TiNbMo4 (P2/m), pressurized to 6 GPa
functional: PET-OMAD-S (machine-learned potential)
average volume per atom: 15.2 A^3/atom

Cu2InAlO4 (P-3m1), pressurized to 4.5 GPa
functional: DFT-PBE
average volume per atom: 11.8 A^3/atom

TaSnTe4 (P3m1)
functional: PBE+D3(BJ)
average volume per atom: 28.5 A^3/atom

RuCoSi4 (R-3m), at 4 GPa
functional: DFT-PBE
average volume per atom: 13.7 A^3/atom

3C-SiC (F-43m), +3% uniaxial strain along [110]
functional: GFN1-xTB (tight binding)
average volume per atom: 11.5 A^3/atom
observed: unstrained SiC (F-43m): volume 10.35 Å³/atom (diffraction)

W3SeO12 (Pmm2)
functional: SevenNet-l3i5 (machine-learned potential)
average volume per atom: 13.9 A^3/atom

Nb8Ni2SiSb (P422)
functional: DFT-PBEsol
average volume per atom: 16.4 A^3/atom

LiCuV2O4 (Imma)
functional: PBE+U
average volume per atom: 9.8 A^3/atom

TiSi3O8 (C2)
functional: DFT-PBEsol
average volume per atom: 17.0 A^3/atom

MnFePtNi9 (Amm2), biaxially strained by +2.4% in the (001) plane
functional: SevenNet-0 (machine-learned potential)
average volume per atom: 11.7 A^3/atom

B2 CoTi (Pm-3m)
functional: DFT-PBE
average volume per atom: 13.3 A^3/atom

GaAlNAs (P3m1), +1.2% uniaxial strain along [11-20]
functional: MACE-MPA-0 (machine-learned potential)
average volume per atom: 16.3 A^3/atom

Cd2SSe (R-3m), biaxially strained by +1.6% in the (0001) plane
functional: PBE+D3
average volume per atom: 22.0 A^3/atom

Ge2Si3 (R3m)
functional: DFT-PBE
average volume per atom: 21.6 A^3/atom

MnFeNi2 (Pmmm)
functional: DFT-PBE
average volume per atom: 11.8 A^3/atom

W3MoSi8 (P2/m), +1.5% biaxial strain in the (010) plane
functional: PET-MAD-S 1.6 (machine-learned potential)
average volume per atom: 13.7 A^3/atom